DFT results

r²SCAN run on Ru2RhNiAl4 (P4mm) finished: c44 = 120.8 GPa, ν_H = 0.260, longitudinal sound speed in the polycrystalline material = 6.899 km/s, aggregate shear-wave velocity V_S = 3.929 km/s, θ_D from the mean sound velocity = 554.3 K
r²SCAN run on monoclinic PbSbSe2I (No. 12), at 4.5 GPa finished: calculated minimum direct band gap = 1.191 eV
rev-vdW-DF2 run on SnSeTe (P1) finished: average volume per atom = 33.0 Å3/atom
DD-r²SCANH run on GeSe2 (I-42d), +1.6% biaxial strain in the (001) plane finished: calculated minimum direct band gap = 3.179 eV; vs observed: unstrained GeSe2 (P21/c): band gap 2.74 eV (at an unstated temperature)
r²SCAN+D3(BJ) run on ZnAs2Te (R3m), +1% biaxial strain in the (0001) plane, other dimensions held (remark: doubtful) finished: electron effective mass = 0.23 m₀
HSE run on triclinic NaSbTe2 (No. 1), P1 order with 58% unlike pairs finished: formation energy from the elements = -0.49 eV per atom
GGA-PBEsol run on cubic Ag3PTe4 (No. 215) finished: ν_H = 0.442, longitudinal sound speed in the polycrystalline material = 3.190 km/s, aggregate shear-wave velocity V_S = 1.032 km/s, θ_D from the mean sound velocity = 112.1 K
GGA-PBEsol run on tetragonal potassium aluminum fluoride (K3AlF6) (No. 139) finished: average volume per atom = 16.8 Å3/atom